Computed values

At the DFT-LDA level, RbKSe6 in C2/m shows an electronic DOS in a window of about ±0.2 eV centered on the Fermi energy of 0.909 states/eV per atom.

At the OFR2 level, the copper aluminum silicide CuAl$_4$Si in R-3m, No. 166 (constrained to the PtAl$_4$Si lattice) shows an electronic DOS in a window of about ±0.2 eV centered on the Fermi energy of 0.307 states/eV per atom.

According to r2SCAN meta-GGA, MgAuZn2 in P4/mmm has an electronic DOS in a window of about ±0.2 eV centered on the Fermi energy of 0.273 states/eV per atom, an average electron speed at the Fermi level of 12.44 10⁵ m/s, a direction-averaged Drude plasma frequency of 9.082 eV, an intraband plasma frequency ω$_p$ (E ∥ ab) of 9.209 eV, a c-axis Drude plasma frequency of 8.823 eV and a ⟨ρλ⟩ (orientational average) of 8.177 10⁻¹⁶ Ω m².

At the DFT-LDA level, gallium phosphide in Fm-3m, No. 225 (constrained to the InP lattice) shows an electronic DOS in a window of about ±0.2 eV centered on the Fermi energy of 0.654 states/eV per atom and an average electron speed at the Fermi level of 7.631 10⁵ m/s.

At the PBEsol+SOC level, L21 AlCo$_2$Nb (sheared by +4.5% between the [001] and [110] axes) shows an electronic DOS in a window of about ±0.2 eV centered on the Fermi energy of 0.380 states/eV per atom, a largest atomic spin magnetic moment of 1.000 μB and a largest magnitude of the atomic orbital moment μ$_L$ of 0.036 μB. Experimentally, unstrained AlCo2Nb (Fm-3m) has an ordered moment of 0.67 μB (for Co).

According to MS2, HfTiWPd intermetallic in P4mm, No. 99 has an electronic DOS in a window of about ±0.2 eV centered on the Fermi energy of 0.679 states/eV per atom and an average electron speed at the Fermi level of 4.083 10⁵ m/s.

At the MS2 level, Cd2Y in Fd-3m (on the lattice of Mg2Y) shows an electronic DOS in a window of about ±0.2 eV centered on the Fermi energy of 0.951 states/eV per atom.

According to r2SCAN meta-GGA, V6AlSn in Amm2 has an electronic DOS in a window of about ±0.2 eV centered on the Fermi energy of 0.780 states/eV per atom.

At the HSE06 hybrid DFT level, Au$_2$CuAl intermetallic in Cmmm, No. 65 shows an electronic DOS in a window of about ±0.2 eV centered on the Fermi energy of 0.217 states/eV per atom and an average electron speed at the Fermi level of 13.92 10⁵ m/s.

At the DFT-LDA level, the barium lithium gold arsenide Ba$_2$LiAuAs$_2$ in P-6m2, No. 187 ((10-10) biaxial strain, ε = +1%) shows an electronic DOS in a window of about ±0.2 eV centered on the Fermi energy of 0.027 states/eV per atom.

At the DFT (PBEsol) level, HfAu$_4$ intermetallic in I4/m, No. 87 (uniaxial strain ε = +1% along [001]) shows an electronic DOS in a window of about ±0.2 eV centered on the Fermi energy of 0.298 states/eV per atom, an E$_{strained}$ − E$_{unstrained}$ of 0.290 meV atom⁻¹ and a uniaxial stress (tension positive) of 0.612 GPa.

At the DFT-LDA level, B19 PtV in Pmma, No. 51 shows an electronic DOS in a window of about ±0.2 eV centered on the Fermi energy of 0.925 states/eV per atom and an average electron speed at the Fermi level of 3.415 10⁵ m/s.

According to r2SCAN meta-GGA, Eu$_2$O$_2$Se in P-3m1, No. 164 (uniaxial strain ∥ [11-20]: -3%, transverse dimensions constant) has an electronic DOS in a window of about ±0.2 eV centered on the Fermi energy of 0.814 states/eV per atom, a spin polarisation near the Fermi level of 93.55 %, a largest atomic spin magnetic moment of 6.127 μB, an E$_{strained}$ − E$_{unstrained}$ of 8.503 meV atom⁻¹ and a uniaxial stress (tension positive) of -5.076 GPa.

According to DFT-LDA, MoPt$_2$ intermetallic in Immm, No. 71 ((100) biaxial strain, ε = +1.6%) has an electronic DOS in a window of about ±0.2 eV centered on the Fermi energy of 0.620 states/eV per atom, an average electron speed at the Fermi level of 5.278 10⁵ m/s, an E$_{strained}$ − E$_{unstrained}$ of 13.81 meV atom⁻¹ and a half-trace of the in-plane stress tensor (compression negative) of 9.382 GPa.

According to DFT (PBEsol), the hafnium iridium silicide HfIrSi$_2$ in Pmn2$_1$, No. 31 has an electronic DOS in a window of about ±0.2 eV centered on the Fermi energy of 0.400 states/eV per atom, a G$_{Hill}$ of 56.04 GPa, a polycrystalline Young's modulus (Hill) of 152.8 GPa, a ν (Hill average) of 0.363, a polycrystalline P-wave velocity of 4.696 km/s and a v$_t$ (polycrystal) of 2.175 km/s.

At the rev-vdW-DF2 level, Ta$_2$ZnGa$_3$ intermetallic in R-3m, No. 166 shows an electronic DOS in a window of about ±0.2 eV centered on the Fermi energy of 0.239 states/eV per atom.